First-principles data

GaAsS4 in I-4, #82 was studied in DD-r²SCANH with spin-orbit coupling, where its minimum direct energy gap less the fundamental gap with the dielectric-dependent hybrid DD-r²SCANH equals 0.49 eV. Within r²SCAN, Y2ZnF8 in I-4, #82 is found to have a net magnetic moment μ of 0.0 μB/atom. Within r²SCAN, CoMnV5N7 in P3m1, #156 is found to have a bulk modulus B_0 of 311 GPa. RbAl6O2N5 in P-4m2, #115 was studied in HSE06, where its theoretical minimum vertical gap between the valence and conduction bands equals 4.89 eV. the ordered Sr0.5Ca0.5O2 (1 1 0) surface in P4/mmm, #123 was studied in r²SCAN (remark: perhaps lowered by a distortion), where its surface energy equals 0.6 J/m². Within r²SCAN, NaBa2CoN3 in P2_1/m, #11 is found to have a net magnetic moment μ of 0.0 μB/atom. Within r²SCAN, Sr2MgRuSi2 in P4/nmm, #129 is found to have an enthalpy of formation of -0.5 eV/atom. the Co2MnSb (0 1 0) surface in Cmcm, #63 was studied in r²SCAN, where its WF equals 4.0 eV. Within r²SCAN+rVV10, the CsCl-type lanthanum arsenide (2 1 1) surface is found to have a WF of 3.6 eV. Within r²SCAN, Zn6O5F2 in I-4m2, #119 is found to have a net magnetic moment μ of 0.0 μB/atom. Within r²SCAN+U, the Zn2VF6 (1 1 0) surface in P4_2/mnm, #136 is found to have an E_vac − E_VBM of 4.7 eV. Within r²SCAN, MoGeSi in Pnma, #62 is found to have a bulk modulus B_0 of 188 GPa. the ZnIr2S4 (0 0 1) surface in C2/m, #12 (same orientation, cut at a different position) was studied in r²SCAN (remark: may be polar), where its surface energy equals 0.6 J/m². NaFeS2 in P-4m2, #115 was studied in r²SCAN+rVV10, where its atomic volume equals 23 A^3/atom. In experiments on NaFeS2 (I222), the volume is 22.84 Å³/atom (diffraction). the Ag3CdAl2 (10-10) surface in P3m1, #156 was studied in r²SCAN, where its surface energy equals 0.8 J/m². Within r²SCAN, Ta4TlTe2 in I4/mmm is found to have an enthalpy of formation of -0.2 eV/atom. Within r²SCAN+rVV10, the Nb4Pt4In3Ga (0 1 0) surface in Pmm2, #25 is found to have a surface energy of 1.6 J/m². The (010) surface of HfCu6Al6 in Immm was studied in r²SCAN, where its r2SCAN molecular adsorption energy of NH3 equals -1.14 eV. Within r²SCAN, the (02-21) surface of CaGe4O9 in P321 is found to have a surface energy of 1.1 J/m². In3W4Se11 in P321 was studied in vdW-DF3-opt2, where its enthalpy of formation equals -0.5 eV/atom. Within r²SCAN, CsNb4O10 in P-1, #2 is found to have a G of 21 GPa and an elastic modulus of 54 GPa. Within r²SCAN, BaCePd2 in Pmmn is found to have a mass per unit volume of 7.28 g/cm³, a decomposition energy (negative if stable) of 15 meV atom⁻¹, an energy of cohesion of 4.21 eV/atom and a DOS at E_F of 0.78 per eV per atom. GeS in Pm was studied in r²SCAN+rVV10, where its enthalpy of formation equals -0.3 eV/atom. Experiment gives GeS (orthorhombic, Pnma) a formation enthalpy of -69 kJ/mol, or -0.358 eV/atom. Ag4Cd2Al3 in Amm2, #38 was studied in r²SCAN, where its mass per unit volume equals 7.74 g/cm³, its decomposition energy (negative if stable) equals 87 meV atom⁻¹, its energy of cohesion equals 2.67 eV/atom and its DOS at E_F equals 0.27 per eV per atom. CaZrN2 in C2/c, #15 was studied in r²SCAN, where its G equals 129 GPa and its elastic modulus equals 308 GPa. Within HSE06, Ba3Al4O9 in P6_322, #182 is found to have an enthalpy of formation of -3.1 eV/atom. the Hf2TiTa5Au2 (0 0 1) surface in Pmma, #51 was studied in PBEsol, where its surface energy equals 1.7 J/m². the TaPt3 (2 0 1) surface in Pmmn, #59 was studied in r²SCAN, where its WF equals 5.1 eV. Within r²SCAN, Ca2YMg2Ge2O8(AsO4) in I4_1/acd, #142 is found to have a net magnetic moment μ of 0.0 μB/atom. Within r²SCAN, the ZrGa2Si (1 5 1) surface in Cmcm, #63 is found to have a surface energy of 1.1 J/m². IrBe2Al in Fm-3m, #225 was studied in r²SCAN, where its bulk modulus B_0 equals 189 GPa. Within r²SCAN, lead pyrovanadate (Pb2V2O7) in C2/m, #12 is found to have an ε_static (point-charge screening) of 18.0.